Calculated properties

ScAl3O6 (R3); GGA-PBEsol; lattice constant a 4.921 Å; lattice constant c 13.22 Å; density 3.986 g/cm³; mean distance to the nearest neighbour 1.888 Å; mean distance from Al to its 6 nearest neighbours 1.930 Å
ilmenite-type LN; GGA-PBE; lattice constant a 5.244 Å; lattice constant c 14.44 Å [expt.: a = 5.212, c = 14.356 Å (diffraction)]
(100)-oriented orthorhombic Cs2Se3 surface (Cmc2_1), 16.2 Å thick; r²SCAN+rVV10 (remark: doubtful: it includes the strain energy of another functional's geometry); surface energy 0.27 J/m²
dicopper antimonide, film, in (100) orientation,, roughly 8 Å in thickness, outermost Cu sites occupied by Mn; DFT-LDA; work function 4.55 eV
rhombohedral Zn2HfGeO6 (R3); GGA-PBE; hole mass (harmonic mean over directions) 3.490 m_e
rhombohedral ordered CdSe0.5Te0.5 (R3m), V_Cd× (next to 1 Se and 3 Te), vs. pure elements, 32 atoms/cell; GGA-PBE; formation energy 2.45 eV
(010)-oriented orthorhombic InSc2N3 surface (Immm), 9.1 Å thick; DFT-LDA; electron affinity 3.32 eV
trigonal Mg3ZnCd2Te6 (P31m); PBEsol+D3; mean electron effective mass 0.11 electron masses